Within vdW-DF-cx, a neutral oxygen interstitial defect (O_i) in PtSnS2Se2 [P3m1, No. 156] (24-atom cell, chemical potentials of the pure elements) (remark: doubtful: it includes the strain energy of another functional's geometry) is found to have a formation energy of -0.93 eV. Within PET-MAD-S 1.6 (machine-learned potential), In2GaAl2Sb5 [R3m] is found to have a formation enthalpy of -0.23 eV atom⁻¹. Measurements on AuTa3 (Pm-3n) find a volume of 17.78 Å³/atom (diffraction). A15 AuTa3 was studied in SevenNet-0 (machine-learned potential), where its volume per atom equals 18.1 A^3/atom. Within DFT-PBE, Al2ScGaIn2N6 [Cm, No. 8] is found to have a conduction-band effective mass of 0.21 mₑ. Within DFT-PBEsol, NiCoGe2 [Pmc21, No. 26] is found to have a density of electronic states g(E) within roughly 0.2 eV on either side of the Fermi level of 0.379 states/eV per atom. Within PET-MAD-S 1.6 (machine-learned potential), In2C3N6 [R-3c, No. 167] is found to have a volume per atom of 13.9 A^3/atom. the TiNbO4(100) surface [Cmmm, No. 65] (6.6 Å thick) was studied in DFT-PBE, where its density of electronic states g(E) within roughly 0.2 eV on either side of the Fermi level equals 0.453 states/eV per atom. The (001) surface of reidite (zirconium silicate) (5.3 Å thick) was studied in DFT-PBE, where its CBM depth below vacuum equals 3.28 eV. As measured, Pd (Fm-3m) has a = 3.891 Å (fcc, powder, 298 K, X-ray diffraction). face-centered cubic palladium was studied in DFT-PBEsol, where its unit-cell parameter a equals 3.878 angstrom. Within SevenNet-l3i5 (machine-learned potential), a neutral oxygen interstitial defect (O_i) in ordered Zr0.2Ti0.8N [I4/m, No. 87] (30-atom cell, chemical potentials of the pure elements) is found to have a formation energy of 0.60 eV. the InSc2N3(001) surface [Immm, No. 71] (9.6 Å thick) was studied in DFT-PBEsol, where its surface energy equals 2.71 J m⁻². ordered Sc0.5Ga0.5N [P3m1, No. 156] was studied in HSE03, where its calculated energy band gap equals 3.15 eV. Within DFT (r2SCAN), Ge2CSi7 [P1, No. 1] is found to have a unit-cell parameter a of 3.710 angstrom, a b-axis lattice constant of 5.246 angstrom and a c-axis length of 9.893 angstrom. Within DFT (r2SCAN), the CrSi2-type tantalum digermanide(0001) surface (11.2 Å thick) is found to have a workfunction of 4.37 eV. As measured, InBr (Cmcm) has a band gap of 2.13 eV (single crystal, 2 K, wavelength-modulated absorption). Within HSEsol, indium(I) bromide (InBr) [Cmcm, No. 63] is found to have a calculated largest energy gap near the Fermi level of 1.801 eV and a calculated gap between the highest occupied and lowest unoccupied levels of 1.801 eV. Within DFT (r2SCAN), a vanadium-for-niobium substitution in ordered Ta0.5Nb0.5C [R-3m, No. 166] (substituted fraction x = 1/7) is found to have a unit-cell parameter a of 3.153 angstrom, a c-axis length of 15.45 angstrom, a mean distance between the dopant and its 6 nearest neighbours of 2.215 angstrom and a ΔV/V (per-atom volumes) of -1.086 %. Within DFT-PBEsol, neutral interstitial oxygen (O_i) in ordered HfSn0.25Ge0.25Si0.5O4 [P-4m2, No. 115] (24-atom cell, chemical potentials of the pure elements) is found to have a formation energy of 1.44 eV. Within DFT-PBEsol, In substituting for Si in YNi2Si2 [I4/mmm] (1 in 10) is found to have a density of electronic states g(E) within roughly 0.4 eV on either side of the Fermi level of 0.581 states/eV per atom. In the lab, ZrO2 (tetragonal, P42/nmc) shows a smallest direct gap of 5.87 eV (film, nanostructure, 5 nm layers in Al2O3 nanolaminate, Al2O3 absorption subtracted, optical transmission and reflection). Within DFT (LDA), t-zirconia is found to have a calculated smallest direct gap of 4.169 eV. Within DFT (LDA), SnGeO4 [Pmmm] (remark: doubtful: it includes the strain energy of another functional's geometry) is found to have a formation enthalpy of -1.95 eV atom⁻¹. Within LAK, Zr3Ta3Al2C4 [P-3m1] is found to have a density of electronic states g(E) within roughly 0.4 eV on either side of the Fermi level of 0.284 states/eV per atom. Within DFT-PBE, ordered Ga0.25Sc0.75N [P-43m, No. 215] is found to have a calculated largest energy gap near the Fermi level of 2.022 eV and a calculated gap between the highest occupied and lowest unoccupied levels of 2.022 eV. ordered Sn0.2Si0.8C [Cm, No. 8] was studied in PET-MAD-S 1.6+D3(BJ) (machine-learned potential), where its volume per atom equals 11.4 A^3/atom. Within DFT (r2SCAN), MgZnGe2O6 [R3] is found to have a formation enthalpy of -2.05 eV atom⁻¹.